First-principles data

Within r²SCAN+rVV10, Ca(OH)I (Pnma) is found to have a formation energy of -2.03 eV per atom.
rocksalt thorium nitride (Fm-3m, #225) was studied in DFT-PBE, where its formation energy equals -1.54 eV per atom. When it is measured, the formation enthalpy is -391.2 kJ/mol, or -2.027 eV/atom (298 K).
C1 Ca1 F4 Y2 (R-3m, #166) was studied in DFT-HSE06, where its net magnetic moment equals 0.00 μB per atom.
Si: silicon with 1 In and 2 Si added, in charge state +2, structure 2dfcf1 was studied in our DFT code (PBEsol), where its energy from the start equals 2.46 eV.
aurous chloride (I4_1/amd, #141) was studied in r²SCAN+rVV10, where its volume equals 24.3 Å³ per atom.
Within r²SCAN with core polarisation, NV (charge state −1) in diamond with a C-13 isotope fraction of 2.45% under an applied strain of (+0.6, +0.6, 0)% is found to have a contact coupling a of ¹³C at C1 of 143 MHz.
Within DFT-PBEsol, NaGaO2 (R-3m) is found to have a binding energy of a hydrogen-like donor of 47.70 meV, an orbital radius of a hydrogen-like donor of 14.2 Å and a static permittivity that screens a point charge of 10.6.
Within our DFT code (PBEsol), SiC: 4H-SiC with 1 C and 2 N added, structure 2aacc4 is found to have an energy from the start of -1.32 eV.
SiO2: α-quartz with 1 N, 2 Na and 2 H added, and 1 O removed, in charge state +1, structure 0fcf34 was studied in our DFT code (PBEsol), where its energy from the start equals -0.14 eV.
niobium-doped MoS2 containing 25 mol% WS2, with a dopant concentration of 10^18.5 cm⁻³, after growth in 10^−4 bar of hydrogen at 800 °C and anion share 0 followed by annealing at 675 °C was studied in VASP (PBEsol with hybrid band edges) (remark: hydrogen from H2 or its compound with the anion, whichever gives it the lower chemical potential; in holes, at the solubility limit), where its log10 of the doping limit per cm³ equals 18.41.
K1 Mg2 Pt1 (Cmcm, #63) was studied in r²SCAN+rVV10, where its formation energy equals -0.33 eV per atom.
Within VASP (PBE), a 21-µm-thick zinc-blende BN drift layer with a doping concentration of 2×10¹⁵ cm⁻³ is found to have a breakdown voltage of 6560 V, a field at which electrons ionise 10⁴ times per cm of 7.30 MV/cm and a holes' ionisation threshold of 6.45 eV.
Within r²SCAN+rVV10, copper vanadium selenide (P-43m, #215) (remark: without LO-TO splitting) is found to have a highest zone-center phonon frequency of 351 cm⁻¹. When Cu3VSe4 (P-43m) is measured, the highest zone-centre phonon is 345.8 cm⁻¹ (nanostructure, Raman at 633 nm).
Ni1 P1 W1 (111) (Pnma, #62) (non-spin-polarized) was studied in DFT-r2SCAN, where its surface energy equals 1.39 J/m².
a 10-µm-thick wurtzite Al3GaN4 drift layer doped at 2×10¹⁵ cm⁻³ was studied in PBE bands corrected to HSE06 with PBE electron-phonon scattering, in an energy-diffusion equation, where its field at which electrons ionise 10⁴ times per cm equals 6.00 MV/cm.
Within r²SCAN+rVV10, Cs2 Pd1 Pt2 S4 (Fmmm, #69) is found to have a calculated least direct gap of 1.15 eV.